Calculated properties

Cu3AsS4 (Pc) by DFT-PBEsol (remark: doubtful: it relaxed to a cell whose proportions differ from the given one's by over 8%) -> density of states within about 0.4 eV of the Fermi level 0.573 states/eV per atom, energy relative to the I-42m order 48.89 meV/atom
silicon(IV) oxide (P6_322), uniaxial [11-20] strain of -1.6% by DSH -> computed smallest direct gap 10.64 eV, median energy of the optical transitions 19.32 eV; vs expt.: unstrained SiO2 (P42/mnm): optical gap = 8.75 eV (single crystal, 290 K, optical absorption threshold)